Computed values

| Compound | Space group | System | Theory | Remark | Result | lab value |
|---|---|---|---|---|---|---|
| Cu2HfTe3 (copper hafnium telluride) | P2_1/m, No. 11 | - | r2SCAN+D3(BJ) | doubtful: the gap is so narrow that the bands may be crossed or inverted | theoretical E_g 0.1 eV | - |
| U4Te3O4 | I4/mmm, No. 139 | +4.5% [001] uniaxial strain, lateral dimensions fixed | HSE06 | doubtful | theoretical E_g 0.0 eV | - |
| C26H26Br2N2O3 | P-1, No. 2 | - | r2SCAN+D3(BJ) | - | theoretical E_g 1.2 eV | - |
| Ba2LaTaO6 (barium lanthanum tantalum oxide) | P2_1/c, No. 14 | +2.4% isotropic strain within the (010) plane | HSE06 | - | largest La–ligand distance in the first coordination shell 2.456 Å; lattice strain perpendicular to the (010) planes -2.104 % | - |
| InSiS3 | P-31m, No. 162 | - | rev-vdW-DF2 | - | conduction-band effective mass 0.19 m₀ | - |
| PbAg2C2O6 | P-3, No. 147 | - | r2SCAN+rVV10 | - | conduction-band effective mass 1.27 m₀ | - |
| Ni2AuIn intermetallic | P4/mmm, No. 123 | - | PBEsol | - | E_f -0.1 eV/atom | - |
| Pt5AgSi | P4/mmm | - | HSE06 | - | E_f -0.4 eV/atom | - |
| Nb3Ru5Ni4 intermetallic | Pmmm, No. 47 | -3% isotropic strain within the (100) plane | HSE06 | - | cell volume per atom 13 Å3/atom | - |
| Pb | I4/mmm | - | CHGNet 0.3.0 (machine-learned potential) | doubtful | cell volume per atom 32 Å3/atom | Pb (Fm-3m): volume = 30.33 Å³/atom (diffraction) |
| Au3Cu7 intermetallic | C2/m, No. 12 | - | PET-OMAD-S (machine-learned potential) | - | cell volume per atom 13 Å3/atom | - |
| SnO (tin oxide) | Cmce, No. 64 | external pressure of 2 GPa | GLLB-SC | - | conduction-band effective mass 0.30 m₀ | - |
| La2CuAu3In4 | P-4m2 | - | r2SCAN | - | ρ 9.772 g/cm³; mean NN distance 2.858 Å; lattice constant a 4.596 Å; lattice constant c 11.19 Å; mean radius of the first coordination shell around the indium site 2.720 Å | - |
| Y2Ga4ScAlN8 | Amm2 | - | HSE06 | - | largest Sc–ligand distance in the first coordination shell 2.103 Å | - |
| VRu3 intermetallic | P6_3/mmc, No. 194 | under +5.4% shear between [0001] and [11-20] | r2SCAN | - | D(E) averaged from about 0.2 eV below to about 0.2 eV above E_F 1.247 states/eV per atom; elastic strain energy 12.12 meV atom⁻¹; τ 5.198 GPa | - |
| stannite Cu2MnSnS4 | - | [001] axis strained uniaxially by +1% | PBEsol | - | net spin moment 0.6 μB per atom | unstrained Cu2MnSnS4 (I-42m): saturation moment per atom = 0.5875 μB (in a saturating field, 1.4 K, vibrating-sample magnetometry) |
| HfTi7N8O4 | Imm2, No. 44 | - | MACE-MPA-0 (machine-learned potential) | - | E_f -2.1 eV/atom | - |
| Sr4Al5Cd | Amm2 | - | SevenNet-0 (machine-learned potential) | doubtful: it relaxed to a cell whose proportions differ from the given one's by over 8% | E_f -0.2 eV/atom | - |
| C6H10Cl4N4Pt | P-1, No. 2 | external pressure of 1.5 GPa | MS0 | doubtful | hole conductivity effective mass (directional harmonic mean) 4.331 m₀ | - |
| Nb4VCo5 intermetallic | P4/mmm, No. 123 | - | MACE-MPA-0 (machine-learned potential) | - | E_f -0.1 eV/atom | - |
| Rb2NaZnF6 (rubidium sodium zinc fluoride) | Fm-3m, No. 225 | - | PET-MAD-S 1.6 (machine-learned potential) | without LO-TO splitting | highest phonon wavenumber at q = 0 (without LO–TO splitting) 457 cm^-1 | - |
| Ca2AsI | P3m1, No. 156 | - | PBEsol | - | static k value 10 | - |
| ZnAs2Te | R3m, No. 160 | - | r2SCAN+D3(BJ) | doubtful | conduction-band effective mass 0.22 m₀ | - |
| B2 TiAu | Pm-3m | - | r2SCAN | - | average Fermi velocity 3.639 10⁵ m/s; spin polarization near E_F 21.75 %; maximum spin magnetic moment on a single atom 0.830 μ_B | TiAu (orthorhombic Pmma): ordered moment = 0.15 μB (for Ti, neutron diffraction) |
| CoNi3Ge2 | P4mm | - | PET-OMat-S (machine-learned potential) | - | lowest zone-center optical phonon frequency (negative if imaginary) 95.70 cm^-1 | - |
| Y3Cu4Ge4 (yttrium copper germanide) | Immm, No. 71 | [001] axis strained uniaxially by +1.5% | PBEsol | doubtful: the average over energy may be far from the value at the Fermi level itself, and can even change the other way | D(E) averaged from about 0.4 eV below to about 0.4 eV above E_F 0.234 states/eV per atom | - |
| Ga3Al5N7P | P3m1, No. 156 | - | PET-OMAD-S (machine-learned potential) | without LO-TO splitting | highest phonon wavenumber at q = 0 (without LO–TO splitting) 779 cm^-1 | - |
| AuPd4In intermetallic | Cmmm, No. 65 | - | OFR2 | - | cell volume per atom 16 Å3/atom | - |
| NaAg2AlCl6 (sodium silver aluminum chloride) | R3, No. 146 | +2.4% (10-10) biaxial strain, out-of-plane dimension fixed | HSE06 | - | theoretical lowest direct band-gap energy E_dir 4.235 eV | - |
| CoN | Fm-3m | - | r2SCAN | - | D(E) averaged from about 0.2 eV below to about 0.2 eV above E_F 0.823 states/eV per atom; average Fermi velocity 2.492 10⁵ m/s; maximum spin magnetic moment on a single atom 0.000 μ_B; energy relative to zinc blende 207.5 meV atom⁻¹ | - |
| TaRu2P2 | P-3m1 | on the lattice of TaNi2P2 | PBEsol+DMFT | - | largest long-lived d-shell local moment in the paramagnetic state 0.045 μ_B; largest instantaneous d-electron local moment 1.416 μ_B; m*/m_band 1.071 | - |
| Ag3Rh3Cu6Al4 intermetallic | Cm, No. 8 | - | MACE-MPA-0 (machine-learned potential) | - | lowest zone-center optical phonon frequency (negative if imaginary) 37.70 cm^-1 | - |